First-principles data

Mo₄S₇Se (P3m1)
functional: HSE06@PBE
calculated energy gap: 1.1 eV

Pb₅C₃Ge₂ (P3m1)
functional: PET-MAD-S 1.6 (machine-learned potential)
enthalpy of formation: 1.1 eV atom⁻¹

In₂TeP (R3̄m)
functional: r²SCAN
enthalpy of formation: -0.3 eV atom⁻¹

Cs₂SrV₄O₁₂ (P4/mmm), +1.5% uniaxial strain along [001]
functional: GGA-PBEsol
mean atomic volume: 18 Å³ per atom
experimental value: unstrained Cs2SrV4O12 (P4/mmm): volume 18.40 Å³/atom (diffraction)